Simulation summary

Compound	Space group	System	experiment	Theory	Remark	Result
CdZnSe2	P3m1	-	-	PBE	-	Hill shear modulus 18.76 GPa; isotropic Young's modulus in the Voigt–Reuss–Hill (VRH) scheme 49.91 GPa; C11 73.01 GPa; C12 37.93 GPa; C13 31.89 GPa
BaSrHf₂O₆	#160	-	-	rSCAN	doubtful	enthalpy of formation -3.74 eV atom⁻¹
In₂GaAlO₆	#187	-	-	PBEsol	-	mean atomic volume 11.3 A^3/atom
HfTiS₂Se₂	-	2D form	-	PBEsol	-	EA 5.52 eV
Mg₂SSe	#156	-	-	PBEsol	-	calculated electronic band gap 2.74 eV
TiTaO₄	#65	at a pressure of 2.5 GPa	-	LDA+U	-	total magnetic moment per atom 0.10 μB per atom
Ge7Si	Pmm2	-3% biaxial strain in the (100) plane	-	GFN1-xTB (tight binding)	-	calculated electronic band gap 0.00 eV
W₂V₂S₃Se₅	#156	-	-	PBE+D3(BJ)	-	calculated electronic band gap 0.00 eV
Li2AgSb	Cmcm	-	-	HSE06@PBE	-	calculated direct band gap 0.578 eV
LaNbO₄	#13	-	LaNbO4 (monoclinic, C2/c): density 5.906 g/cm³ (powder, X-ray density, XRD unit cell)	PBEsol	-	mass per unit volume 6.062 g/cc; mean NN distance 1.994 Å; cell length a 5.277 Å; cell parameter along the b axis 5.664 Å; unit cell dimension c 5.456 Å; β angle of the conventional unit cell 96.39 deg
AlN	#225	+1.6% isotropic strain within the (111) plane	unstrained AlN (P63mc): volume 10.43 Å³/atom (diffraction)	MEAM (force field)	-	mean atomic volume 8.8 A^3/atom
Sc₅InAlN₇	#8	(001)-plane biaxial strain: -2.4%, cell clamped out of plane	-	r²SCAN	-	hole conductivity effective mass (directional harmonic mean) 0.575 mₑ; mean in-plane normal stress in the tension-positive convention -14.17 GPa
Si₇C	#156	+0.8% strain applied along the [11-20] axis	-	GFN1-xTB (tight binding)	-	electronic density of states at the Fermi level N(EF) 0.027 states/eV per atom; ΔE vs. the undeformed cell 0.034 meV per atom; stress along the uniaxial loading direction (positive for tension) 0.389 GPa
NiCu₇	#65	at a pressure of 4 GPa	-	PBE	-	cell length a 5.095 Å; cell parameter along the b axis 7.136 Å; unit cell dimension c 5.095 Å; mass per unit volume 9.028 g/cc; mean NN distance 2.531 Å; shortest Ni nearest-neighbour distance 2.530 Å
HfTiSn3S5Se5	P3m1	-1.5% biaxial strain in the (0001) plane	-	PBE+D3(BJ)	-	mean atomic volume 22.5 A^3/atom
Co₂NiSi₆	#139	+2.4% isotropic strain within the (001) plane	-	PBEsol	-	calculated electronic band gap 0.00 eV